Within DFT-PBEsol, tetragonal InGeSbTe<sub>4</sub> (I-4m2, tetragonal) is found to have an a of 5.986 Å, a lattice parameter c of 11.76 Å, a density ρ of 6.459 g/cm3 and a mean NN distance of 2.953 Å. Measurements on InGeSbTe4 (trigonal) find a density of 6.4722 g/cm³ (X-ray density from lattice parameters).
Within DFT-PBEsol, Ti12In2TlSn (P-6m2) (+0.75% uniaxial strain along [0001]) is found to have an a of 5.828 Å, a lattice parameter c of 9.536 Å, a density ρ of 6.672 g/cm3, a mean NN distance of 2.889 Å, a min. Sn–1NN distance of 2.912 Å and a longest Sn–neighbour distance in the first coordination sphere of 2.914 Å.
Within DFT-PBE, cubic barium zinc rhenium oxide (Ba<sub>2</sub>ZnReO<sub>6</sub>) (Fm-3m, cubic) is found to have an a of 8.186 Å, a density ρ of 7.535 g/cm3 and a mean NN distance of 2.158 Å. In the lab, it shows a = 8.115 Å (295 K, powder X-ray diffraction).
Within DFT-r2SCAN, anhydrite (calcium sulfate) (Cmcm, orthorhombic) (uniaxial [100] strain of -0.8%) is found to have an a of 6.942 Å, a b-axis lattice constant of 6.220 Å, a lattice parameter c of 7.009 Å, a density ρ of 2.987 g/cm3, a mean NN distance of 1.620 Å and a min. S–1NN distance of 1.474 Å. In experiments on CaSO4 (Cmcm), a = 6.993, b = 6.241, c = 7.001 Å (diffraction, on the paper's own axes). In experiments on unstrained CaSO4 (anhydrite, Cmcm), the density is 2.9 g/cm³.
Within DFT-PBEsol, tetragonal strontium silicide (Sr<sub>5</sub>Si<sub>3</sub>) (I4/mcm, tetragonal) (+1.5% biaxial strain parallel to (001)) is found to have an a of 8.092 Å, a lattice parameter c of 15.44 Å, a density ρ of 3.432 g/cm3, a mean NN distance of 3.073 Å, a min. Si–1NN distance of 2.457 Å and a longest Si–neighbour distance in the first coordination sphere of 3.413 Å. When unstrained Sr5Si3 (I4/mcm) is measured, a = 8.089, c = 15.733 Å (298 K, diffraction).
Within DFT-r2SCAN, cubic perovskite lead hafnate is found to have an a of 4.119 Å.
tetragonal samarium manganese silicide (SmMn<sub>2</sub>Si<sub>2</sub>) (I4/mmm, tetragonal) was studied in DFT-PBEsol, where its a equals 3.878 Å, its lattice parameter c equals 10.40 Å, its density ρ equals 6.719 g/cm3, its mean NN distance equals 2.479 Å, its min. Mn–1NN distance equals 2.342 Å and its longest Mn–neighbour distance in the first coordination sphere equals 2.342 Å. As measured, it has a = 3.973, c = 10.503 Å (tetragonal ThCr2Si2-type, 300 K, powder XRD).
trirutile-type magnesium tantalate (uniaxial [001] strain of +1.6%) was studied in DFT-PBEsol, where its a equals 4.706 Å, its lattice parameter c equals 9.328 Å, its density ρ equals 7.751 g/cm3, its mean NN distance equals 1.997 Å, its min. Mg–1NN distance equals 2.065 Å and its longest Mg–neighbour distance in the first coordination sphere equals 2.127 Å. Experimentally, unstrained MgTa2O6 (trirutile, P42/mnm) has a = 4.713, c = 9.187 Å.
Within DFT-PBE, tetragonal BeCdSi<sub>2</sub>P<sub>4</sub> (I-4, tetragonal) (at 4 gigapascals) is found to have an a of 5.316 Å, a lattice parameter c of 10.38 Å, a density ρ of 3.413 g/cm3 and a mean NN distance of 2.237 Å.
Within DFT-PBE, trigonal AuCuSn<sub>2</sub> intermetallic (P-3m1, trigonal) is found to have an a of 4.310 Å, a lattice parameter c of 5.335 Å, a density ρ of 9.635 g/cm3, a mean NN distance of 2.719 Å, a min. Cu–1NN distance of 2.667 Å and a longest Cu–neighbour distance in the first coordination sphere of 2.770 Å. Experimentally, it has a = 4.26, c = 5.269 Å (single crystal, X-ray diffraction).
Within DFT-PBEsol, tetragonal hafnium tin oxide (HfSnO<sub>4</sub>) (P-4m2, tetragonal) is found to have an a of 3.558 Å, a lattice parameter c of 5.299 Å, a density ρ of 8.939 g/cm3, a mean NN distance of 2.038 Å and a shortest interatomic distance involving Sn of 2.047 Å.
MgPd6Au (P4/mmm) (+4.5% biaxial strain in the (110) plane) was studied in DFT-PBEsol, where its a equals 3.937 Å, its lattice parameter c equals 8.200 Å, its density ρ equals 11.27 g/cm3, its mean NN distance equals 2.675 Å, its min. Pd–1NN distance equals 2.675 Å and its longest Pd–neighbour distance in the first coordination sphere equals 2.888 Å.
tetragonal indium monoselenide (I4/mcm, tetragonal) (uniaxial [001] strain of -1%) was studied in DFT-r2SCAN, where its a equals 8.172 Å, its lattice parameter c equals 6.754 Å, its density ρ equals 5.707 g/cm3, its mean NN distance equals 2.807 Å, its min. In–1NN distance equals 2.617 Å and its longest In–neighbour distance in the first coordination sphere equals 3.463 Å. Measurements on unstrained InSe (phase not stated) find a density of 5560 kg/m³.
Within DFT-r2SCAN, Ti8CN3 (C222) is found to have an a of 5.884 Å, a b-axis lattice constant of 8.889 Å, a lattice parameter c of 5.878 Å, a density ρ of 4.720 g/cm3, a mean NN distance of 2.065 Å and a min. C–1NN distance of 2.077 Å.
monoclinic Ge<sub>4</sub>S<sub>2</sub>SeTe (Pm, monoclinic) (+2% biaxial strain parallel to (001)) was studied in rev-vdW-DF2, where its a equals 4.539 Å, its b-axis lattice constant equals 3.943 Å, its lattice parameter c equals 10.84 Å, its density ρ equals 4.806 g/cm3, its mean NN distance equals 2.513 Å and its min. Ge–1NN distance equals 2.410 Å.
rhombohedral ordered Mg<sub>0.5</sub>Zn<sub>0.5</sub>Se (R-3m, rhombohedral) was studied in DFT-PBE, where its a equals 3.850 Å, its lattice parameter c equals 18.84 Å, its density ρ equals 5.100 g/cm3, its mean NN distance equals 2.707 Å, its min. Mg–1NN distance equals 2.751 Å and its longest Mg–neighbour distance in the first coordination sphere equals 2.751 Å.